Simulation summary

With HSE06, we obtain for CrAsSe [Pca21] a computed max. energy gap near E_F of 1.476 eV, a computed E_LUMO − E_HOMO of 1.476 eV and a largest local spin magnetic moment μ_spin of 3.202 μ_B.
Calculations on Y_Sc in wolframite-type scandium orthoniobate (1 in 4) with r2SCAN+D3(BJ) yield a computed max. energy gap near E_F of 4.021 eV and a computed E_LUMO − E_HOMO of 4.021 eV. When undoped ScNbO4 (monoclinic wolframite-type, P2/c) is measured, the band gap is 4.8 eV (powder, UV-vis diffuse reflectance).
Calculations on Se_S (4-fold site) in magnesium disulfate [P-1] (1 in 8) with GW (G₀W₀@r2SCAN) yield a computed max. energy gap near E_F of 8.815 eV and a computed E_LUMO − E_HOMO of 8.815 eV.
With GW (G₀W₀@r2SCAN), we obtain for Mg_Zn (site 2 of 3) in CdZn3O4 [Pm] (1 in 12) a computed max. energy gap near E_F of 1.746 eV and a computed E_LUMO − E_HOMO of 1.746 eV. In the lab, CdZn3O4 (alloy, P63mc) shows a band gap of 2.46 eV (film, near-band-edge luminescence).
Calculations on chalcopyrite GaAlAs2 with r2SCAN0 yield a computed max. energy gap near E_F of 2.893 eV and a computed E_LUMO − E_HOMO of 2.893 eV.
Calculations on Ir_Fe in LiLa2FeO6 [R-3] (1 in 4) with r2SCANh (remark: not the ground state; doubtful) yield a computed max. energy gap near E_F of 0.974 eV.
Calculations on Ru_Ta in M'-gadolinium orthotantalate (1 in 4) with HSE06 (remark: doubtful) yield a computed max. energy gap near E_F of 2.527 eV.
Calculations on BaGa4O7 [Pmn21] with HSE06 yield a computed max. energy gap near E_F of 4.638 eV and a computed E_LUMO − E_HOMO of 4.638 eV.
Calculations on In2Ga6AsSe7 [P1] (far pair) with HSE06+D3(BJ) yield a computed max. energy gap near E_F of 0.632 eV.
With r²SCAN, we obtain for Si substituting for Ga (next to 3 As and 1 P) in InGa3PAs3 [Pmm2] (1 in 12) a computed max. energy gap near E_F of 0.803 eV and a computed E_LUMO − E_HOMO of 0.000 eV.
With PBEsol, we obtain for Sb_Se in zinc monoselenide [P42/mnm] (1 in 16) a computed max. energy gap near E_F of 0.926 eV and a computed E_LUMO − E_HOMO of 0.000 eV. In the lab, undoped ZnSe (cubic, F-43m) shows a band gap of 2.67 eV (300 K).
With CAM-B3LYP+SOC, we obtain for neutral Vac_Te (site 4 of 4) in Cd3ZnTe4 [Pmc21] (32-atom cell) a computed max. energy gap near E_F of 3.607 eV and a computed E_LUMO − E_HOMO of 3.607 eV.
Calculations on neutral Vac_O (site 4 of 5) in Cs2Al2P2O9 [P-1] (45-atom cell) with HSE06 yield a computed max. energy gap near E_F of 5.373 eV and a computed E_LUMO − E_HOMO of 5.373 eV.
Calculations on CrVP2O8F2 [P-1] with SCAN0 yield a computed max. energy gap near E_F of 3.109 eV, a computed E_LUMO − E_HOMO of 3.109 eV and a largest local spin magnetic moment μ_spin of 2.853 μ_B.
Calculations on neutral Vac_Zr in ZrNH [F-43m] (48-atom cell) with mBJ yield a computed max. energy gap near E_F of 2.173 eV and a computed E_LUMO − E_HOMO of 0.000 eV.
Calculations on As substituting for S (site 5 of 8) in Mg3Zn5S8 [P3m1] (1 in 24) with HSE06 yield a computed max. energy gap near E_F of 2.180 eV, a computed E_LUMO − E_HOMO of 0.000 eV, a net μ_spin per cell of 1 μ_B and a largest local spin magnetic moment μ_spin of 0.343 μ_B.
With HSE06, we obtain for neutral Vac_O (site 2 of 2) in ZnC4H4O4 [C2] (52-atom cell) a computed max. energy gap near E_F of 4.638 eV and a computed E_LUMO − E_HOMO of 4.638 eV.
With PBEsol+D3(BJ), we obtain for I substituting for S in Cs4SSe [R-3m] (1 in 4) (remark: doubtful: the moment doesn't fit the electron count, so bands are partly filled on this k-mesh) a computed max. energy gap near E_F of 1.617 eV and a computed E_LUMO − E_HOMO of 0.000 eV.
With HSE06, we obtain for Bi substituting for Ca in CaSnO3 [R-3] (1 in 8) a computed max. energy gap near E_F of 3.826 eV and a computed E_LUMO − E_HOMO of 0.000 eV. As measured, undoped CaSnO3 (R-3) has a band gap of 4.4 eV (powder, optical absorption).
Calculations on Cs substituting for Rb in RbNaTa2O6 [P4/mmm] (1 in 4) with TASK yield a computed max. energy gap near E_F of 3.163 eV and a computed E_LUMO − E_HOMO of 3.163 eV.
With HSE06, we obtain for Br_P in chalcopyrite magnesium silicon diphosphide [I-42d] (1 in 32) a computed max. energy gap near E_F of 1.531 eV and a computed E_LUMO − E_HOMO of 0.396 eV. When undoped MgSiP2 (chalcopyrite, I-42d) is measured, the band gap is 2.03 eV (298 K, pseudodirect, E perpendicular to c, photoconductivity).
Calculations on S_Te (site 1 of 4) in Cd6HgSe3Te4 [Imm2] (1 in 8) with PBE0 yield a computed max. energy gap near E_F of 1.606 eV and a computed E_LUMO − E_HOMO of 1.606 eV.
Calculations on InGa6As7 [R3] with HSE06 yield a computed max. energy gap near E_F of 1.173 eV and a computed E_LUMO − E_HOMO of 1.173 eV.
With HSE06, we obtain for Cd4ZnSe2Te3 [Imm2] a computed max. energy gap near E_F of 1.383 eV and a computed E_LUMO − E_HOMO of 1.383 eV.